PtPdSi2 (Pmn21), +2.4% biaxial strain in the (100) plane
functional: DFT (PBEsol)
density of states within about 0.2 eV of the Fermi level: 0.256 states/eV per atom
energy relative to the unstrained cell: 10.38 meV/atom
mean in-plane stress, positive in tension: 4.497 GPa

L12 Ni3Mn (Pm-3m)
functional: DFT-LDA
density of states within about 0.2 eV of the Fermi level: 1.083 states/eV per atom
mean Fermi velocity: 2.288 10⁵ m/s
spin polarisation near the Fermi level: 9.80 %
largest spin moment on one atom: 3.205 μB
measured: ordered moment 3.2 μB (for Mn, ordered alloy)

RuSi2 (Fm-3m)
functional: DFT-LDA
density of states within about 0.2 eV of the Fermi level: 0.727 states/eV per atom
mean Fermi velocity: 5.747 10⁵ m/s

TaNbP2 (Pmm2)
functional: DFT (PBE)
density of states within about 0.2 eV of the Fermi level: 0.190 states/eV per atom

ordered ZnTe₀.₅S₀.₅ (P4/mmm)
functional: DFT-LDA
density of states within about 0.2 eV of the Fermi level: 0.306 states/eV per atom
mean Fermi velocity: 5.978 10⁵ m/s

In₅Bi (R3̄m)
functional: DFT (PBEsol)
density of states within about 0.2 eV of the Fermi level: 0.322 states/eV per atom

In₂TiMoO₆ (P4/mmm)
functional: DFT (PBE)
remark: doubtful
density of states within about 0.2 eV of the Fermi level: 0.469 states/eV per atom

B82 Ni₂In, P = 2.5 GPa
functional: AM05
remark: doubtful
density of states within about 0.2 eV of the Fermi level: 0.645 states/eV per atom

Ta₃Ti₂C₅ (C2/m)
functional: DFT (PBE)
density of states within about 0.2 eV of the Fermi level: 0.310 states/eV per atom

MoTaN₂ (P6₃/mmc)
functional: LAK
density of states within about 0.2 eV of the Fermi level: 0.335 states/eV per atom

MnCoTe (F4̄3m)
functional: revTPSS
density of states within about 0.2 eV of the Fermi level: 0.398 states/eV per atom
mean Fermi velocity: 4.868 10⁵ m/s
spin polarisation near the Fermi level: 99.98 %
largest spin moment on one atom: 3.552 μB

IrAgCu (P3m1), on the lattice of CoAgCu
functional: DFT (r2SCAN)
density of states within about 0.2 eV of the Fermi level: 0.638 states/eV per atom

HfMo₂N₃ (P3̄m1)
functional: TPSS
density of states within about 0.2 eV of the Fermi level: 0.500 states/eV per atom

α-NiS, -0.75% uniaxial strain parallel to [11̄00]
functional: DFT-LDA
density of states within about 0.2 eV of the Fermi level: 0.600 states/eV per atom
mean Fermi velocity: 3.572 10⁵ m/s
energy relative to the unstrained cell: 0.185 meV/atom
uniaxial stress, positive in tension: -0.783 GPa

PtAg (P-6m2), +0.75% uniaxial strain along [0001]
functional: AM05
density of states within about 0.2 eV of the Fermi level: 0.387 states/eV per atom
mean Fermi velocity: 8.753 10⁵ m/s
energy relative to the unstrained cell: 0.595 meV/atom
uniaxial stress, positive in tension: 1.719 GPa

La₂NiZnSb₄ (P4̄m2)
functional: DFT (PBE)
density of states within about 0.2 eV of the Fermi level: 0.360 states/eV per atom

W2IrAg (Pmm2)
functional: DFT (r2SCAN)
density of states within about 0.2 eV of the Fermi level: 0.653 states/eV per atom
mean Fermi velocity: 3.952 10⁵ m/s

NbNi₄Sn (F4̄3m), in the ZrNi₄Sn lattice
functional: DFT (PBEsol)
density of states within about 0.2 eV of the Fermi level: 0.851 states/eV per atom
spin polarisation near the Fermi level: -20.89 %
largest spin moment on one atom: 0.204 μB

NbSSe, sheet, on the lattice of MoSSe
functional: DFT (PBE)
density of states within about 0.2 eV of the Fermi level: 0.946 states/eV per atom

NiCuAl₂ (P4/mmm), (100)-plane biaxial strain: +1%, cell clamped out of plane
functional: revPBE
density of states within about 0.2 eV of the Fermi level: 0.225 states/eV per atom
mean Fermi velocity: 9.198 10⁵ m/s

MoWO4 (Cmmm)
functional: WC
density of states within about 0.2 eV of the Fermi level: 0.289 states/eV per atom

Ti3MoSi4 (Pmmm), -2.25% biaxial strain in the (010) plane
functional: DFT-LDA
density of states within about 0.2 eV of the Fermi level: 0.575 states/eV per atom
mean in-plane stress, positive in tension: -7.730 GPa

B2 RuAl (Pm3̄m)
functional: AM05
density of states within about 0.2 eV of the Fermi level: 0.776 states/eV per atom
mean Fermi velocity: 5.699 10⁵ m/s
shear modulus (Hill average): 118.8 GPa
Young's modulus (Hill average): 302.5 GPa
elastic constant C11: 342.9 GPa
elastic constant C12: 162.8 GPa
measured: shear modulus 106 GPa (polycrystal, experimental column of Table 8), Young's modulus 271 GPa (polycrystal, experimental column of Table 8)

ordered Hf₀.₅Zr₀.₅N (R3m)
functional: DFT (PBE)
density of states within about 0.2 eV of the Fermi level: 0.336 states/eV per atom
mean Fermi velocity: 6.319 10⁵ m/s